crystal & space group & case & method & remark & result & lab value \\
\hline
Y2InAlN4 & C2/m & - & DFT-PBEsol & - & K_0 182 GPa & - \\
GaSbSeTe₂ & C2 & - & DFT-PBEsol & - & calculated energy gap 0.00 eV & - \\
MoRu6 & C2/m & -0.8% biaxial strain in the (001) plane & DFT-r2SCAN & - & d_max from Mo to its first coordination shell 2.719 Å; out-of-plane strain normal to (001) 0.723 % & - \\
Sc₂O₃ & Pbcn & - & DFT (LDA) & - & atomic volume 10.8 A^3/atom & Sc2O3 (Ia-3): volume 11.80 Å³/atom (diffraction) \\
Fr2PtH4 & I4/mmm & - & PET-MAD-S 1.6 (machine-learned potential) & without LO-TO splitting & highest-frequency Γ mode without LO–TO splitting 2076 1/cm & - \\
Hf4GaS8 & F-43m & - & BLYP & - & VRH Poisson's ratio 0.288; longitudinal sound speed in the polycrystalline material 3.377 km/s; aggregate shear-wave velocity V_S 1.843 km/s; elastic-constant Debye temperature T_D 210.3 K & - \\
C₅₄H₅₈Si₂ & P1̄ & - & HSE06+D3(BJ) & - & calculated energy gap 1.14 eV & - \\
Sn₃SeTe₂ & P3̄m1 & - & r²SCAN+rVV10 & doubtful: differences from other cells or methods may come from unequal k-meshes, smearings or other settings & K_0 49 GPa & - \\
Ni₂Nb & P6₃/mmc & - & SevenNet-l3i5 (machine-learned potential) & - & E_f -0.22 eV/atom & - \\
Pd₃PtGe₄ & Pm & - & DFT-r2SCAN & - & calculated energy gap 0.00 eV & - \\
MnCuKCl₆ & P312 & - & DFT-PBEsol & doubtful & lowest q = 0 optical phonon frequency ν_opt (minus sign if imaginary) 28.04 1/cm & - \\
In₅Cu & P4/mmm & -4.5% biaxial strain parallel to (100), zero out-of-plane strain & PET-MAD-S 1.6 (machine-learned potential) & - & strain-induced change in total energy 31.11 meV/atom; ⟨σ_∥⟩ (tension positive) -5.639 GPa & - \\